Formula	Space group	System	Method	Remark	Result	observed
tetragonal PbSnTe2	P4/mmm, #123	+1.5% [100] uniaxial strain, lateral dimensions fixed	PET-MAD-S 1.6 (machine-learned potential)	without LO-TO splitting	highest Γ-point phonon frequency 68 cm⁻¹	unstrained Pb0.5Sn0.5Te (alloy, cubic rocksalt, Fm-3m): highest zone-centre phonon 41.13 cm⁻¹ (300 K, inelastic neutron scattering)
rhombohedral barium metatitanate	R3m, #160	+1% [0001] uniaxial strain	MACE-MPA-0 (machine-learned potential)	-	atomic volume 14 Å³/atom	unstrained BaTiO3 (R3m): volume 12.85 Å³/atom (diffraction)
orthorhombic Nb2WGe6	C222, #21	-	PET-MAD-S 1.6 (machine-learned potential)	without LO-TO splitting	highest Γ-point phonon frequency 263 cm⁻¹	-
Nb3Ta3PtAl	R3	+2.25% biaxial strain in the (0001) plane	PBEsol	-	atomic volume 17 Å³/atom	-
monoclinic GaAl2PAs2	Cm, #8	-	PET-OMat-S (machine-learned potential)	-	Debye characteristic temperature from elastic data 391.1 K	-
hexagonal molybdenum diboride	P63/mmc, #194	-	PBEsol	-	lattice constant a 2.904 angstrom; unit-cell edge length c 7.696 angstrom; density ρ 6.946 g/cm3; avg. NN distance rNN 1.943 angstrom; shortest bond length from Mo to its first coordination sphere 2.242 angstrom; longest Mo bond length in the first coordination shell 2.322 angstrom	MoB2 (phase not stated): density 7.8 g/cm³
tetragonal LaNiSi	I41md, #109	(001) plane strained biaxially by -4.5%	WC	-	near-Fermi-level density of states (DOS, window half-width ≈ 0.2 eV) 0.820 states/eV per atom; strain energy 39.79 meV per atom; half-trace of the in-plane stress tensor (compression negative) -6.625 GPa	-
rhombohedral Fe3GaO6	R3, #146	(0001) plane strained biaxially by +0.5%	PBEsol	-	magnetic moment per atom 0.5 Bohr magnetons per atom	-
trigonal Ca2Bi2Te5	P-3m1, #164	-	r2SCAN+rVV10	without LO-TO splitting	highest Γ-point phonon frequency 202 cm⁻¹	-
orthorhombic AgLiTa2O6	Cmmm, #65	under an applied pressure of 2 GPa	PBE	-	longest Ta bond length in the first coordination shell 2.001 angstrom; volume change -1.257 %	-
tetragonal Na2CaNI	P4/mmm, #123	-	optB86b-vdW	-	E_f -0.8 eV per atom	-
cubic PdFe	Pm-3m, #221	-	PBE	not the ground state	near-Fermi-level density of states (DOS, window half-width ≈ 0.2 eV) 1.330 states/eV per atom; average Fermi velocity 3.012 10⁵ m/s; spin polarization near EF -78.44 %; maximum local spin moment 3.301 Bohr magnetons	PdFe (CuAuI type, P4/mmm): ordered moment 2.85 μB (for Fe)